DFT results

crystal; symmetry; theory; result; measured
As2Te2Se; R-3m; PBEsol, on the structure from r2SCAN+D4, of the electrons alone; "PBEsol refractive index 6.094; birefringence Δn calculated with PBEsol 2.190"; -
antiperovskite Mn3ZnN; -; DFT-r2SCAN; volume 12.3 A^3/atom; volume = 11.88 Å³/atom (diffraction)
BaScBr5; C2/c; r2SCAN+rVV10; "density ρ 4.41 g/cm3; decomposition energy (negative if stable) 91 meV per atom; cohesive energy per atom 4.10 eV atom⁻¹"; -
Li9Cu4Cl7; Cmmm; r2SCAN, for the best-conducting or the mean polarisation; ħω_p of the lowest plasmon (most conductive polarisation or polarisation average) 2.51 eV; -
InTaS2; P63/mmc; vdW-DF-cx; "density ρ 7.30 g/cm3; electronic DOS g(EF) 0.369 per eV per atom"; -
Y2O2S; P63/mmc; PBE0; Eg^PBE0 4.70 eV; Y2O2S (P-3m1): band gap = 4.6 eV
orthorhombic GeSe; -; r2SCAN+rVV10; "density ρ 5.40 g/cm3; decomposition energy (negative if stable) 41 meV per atom; cohesive energy per atom 3.58 eV atom⁻¹"; density = 5.6 g/cm³, cohesive energy = 642 kJ/mol, or 3.33 eV per atom (heats of formation)
MnFeAl2; P4/mmm; DFT-r2SCAN; "max. atomic moment 3.15 Bohr magnetons; saturation magnetization 0.16 T; abs(P(EF)) 6 %; E(lowest non-FM order) − E(FM) -63 meV per magnetic atom"; MnFeAl2 (alloy, Pm-3m): saturation moment per atom = 0.4725 μB (5 K, vibrating sample magnetometry)